Simulation summary

formula  space group  case  theory  remark  VBM depth below vacuum [eV]  measured
strontium orthovanadate  C2  (100) surface plane, 13.1 Å thick film  HSE  -  6.68  -
rutile vanadium(IV) oxide  P42/mnm  (001) surface plane, 4.2 Å thick film  r²SCAN  -  5.34  -
barium calcium cadmium arsenide BaCaCdAs2  Cmc21  (100) surface plane, 6.6 Å thick film  HSE  -  4.02  -
indium(II) telluride  R-3m  free-standing 2D crystal, number of layers: 1  HSE06+D3  -  5.81  -
Ga2 S1 Se1 Te1  Cm  (010) surface plane, 3.9 Å thick film  GGA-PBEsol  -  5.53  -
In1 Sb5 Te9  Cm  free-standing 2D crystal, 2-layer slab  r2SCAN+D4  doubtful  5.01  -
anti-Ruddlesden-Popper Na4OI2  -  (100) surface plane, 11.6 Å thick film  r2SCAN+D4  -  4.49  -
H2 Ra2 Te1  -  thin (101)-oriented layer, thickness ≈ 8 Å, indices referred to the ordered cell, F substituted for the outermost H  GGA-PBEsol  -  2.66  -
Mg5SSe4  Immm  (010) surface, 8.1 Å film  sX-LDA  -  5.83  -
barium calcium bromide BaCa2Br6  P-31m  (11-20) surface plane, 3.7 Å thick film  HSEsol  -  7.54  -
vanadium aluminum fluoride VAlF5  Immm  (001) surface plane, 11.3 Å thick film  r2SCAN+D3(BJ)-ATM  -  6.05  -
SnO2  Pnma  (001) surface, 11.3 Å film  HISS  -  10.07  SnO2 (rutile, P42/mnm): ionisation energy 8.5 eV
plumbous oxide  P63mc  free-standing 2D crystal, 4-layer slab  DFT-LDA  doubtful  4.33  -
rubidium potassium cadmium oxide RbKCdO2  I4mm  (100) surface plane, 8.0 Å thick film  DFT-LDA  -  2.92  -
NaIO3  Pnma  (100) surface, 6.4 Å film  HSEsol  -  7.95  -
KNaRu2O6  C2/c  (001) surface, 13.7 Å film  GGA-PBEsol  not the ground state; doubtful: the cells may be in different spin or electronic states, so their differences needn't come from the stated change  4.55  -
barium platinum telluride BaPtTe  P63/mmc  (11-20) surface plane, 6.9 Å thick film  HSE  -  3.87  -
α-cristobalite SiO2  P41212  (001) surface, 10.6 Å film  GGA-PBEsol  -  8.08  SiO2 (amorphous): ionisation energy 9.4 eV
cesium bromide CsBr2  I4/mmm  (110) surface plane, 13.8 Å thick film  MS1  -  5.78  -
In2 S1 Te2  Imm2  (100) surface plane, 4.4 Å thick film  HSE  -  6.06  -
calcium aluminum selenide CaAl2Se4  I422  (100) surface plane, 7.4 Å thick film  GGA-PBEsol  -  6.22  -
Pb3 Se2 Te1  P-3m1  (11-20) surface plane, 8.8 Å thick film  HSE  -  5.08  -
Br4 Cd1 Ge1  C2/m  free-standing 2D crystal, number of layers: 1  N12  -  6.30  -
barium gold arsenide BaAu4As2  C2/m  (010) surface plane, 13.2 Å thick film  HISS  -  4.08  -